Within DFT (r2SCAN), monoclinic zinc orthoborate is found to have an electron Frohlich coupling of 2.11, an electron polaron binding of 127 meV, an electron polaron mass of 0.66 m_e, a hole Frohlich coupling of 8.44 and a mean longitudinal polar phonon of 58 meV.
Cu2O3 (copper(III) oxide) (space group #43) was studied in DFT (r2SCAN), where its electron Frohlich coupling equals 0.096, its electron polaron binding equals 5.9 meV, its electron polaron mass equals 1.2 m_e and its mean longitudinal polar phonon equals 61 meV.
Within DFT (r2SCAN), NaAlW2O8 (sodium aluminum tungstate) (space group #15) is found to have a nearest neighbours (W–O) of 1.74 Å, a nearest neighbours (Al–O) of 1.87 Å and a nearest neighbours (Na–O) of 2.37 Å.
NiO (nickel oxide) (space group #225) was studied in PBEsol+U (remark: without LO-TO splitting), where its highest zone-center phonon frequency equals 384 cm-1. When it is measured, the highest zone-centre phonon is 399 cm⁻¹ (at room temperature, by infrared reflectivity, on a single crystal).
Ca2FeN2 (space group #12) was studied in DFT (r2SCAN) (remark: without LO-TO splitting), where its highest zone-center phonon frequency equals 649 cm-1.
Within r2SCAN+U, Fe(SO4)F (space group C2/c) is found to have a vibrational free energy (50 K) of 88 meV/atom, a vibrational free energy (100 K) of 86 meV/atom, a vibrational free energy (200 K) of 78 meV/atom, a vibrational free energy (298 K) of 63 meV/atom, a vibrational free energy (600 K) of -14 meV/atom and a vibrational free energy (1000 K) of -168 meV/atom.
Mg2MnF6 (space group #162) was studied in r2SCAN+U, where its vibrational free energy (50 K) equals 56 meV/atom, its vibrational free energy (100 K) equals 55 meV/atom, its vibrational free energy (200 K) equals 46 meV/atom, its vibrational free energy (298 K) equals 28 meV/atom, its vibrational free energy (600 K) equals -63 meV/atom and its vibrational free energy (1000 K) equals -241 meV/atom.
Within r2SCAN with spin–orbit coupling, negative charge carriers (e⁻) in HfOS (hafnium oxysulfide) (space group #198) is found to have a Seebeck coefficient at 300 K (doping 1e+18 per cm³) of -616 μV/K, a Seebeck coefficient at 300 K (doping 1e+19 per cm³) of -418 μV/K, a Seebeck coefficient at 300 K (doping 1e+20 per cm³) of -231 μV/K and a Seebeck coefficient at 300 K (doping 1e+21 per cm³) of -89 μV/K.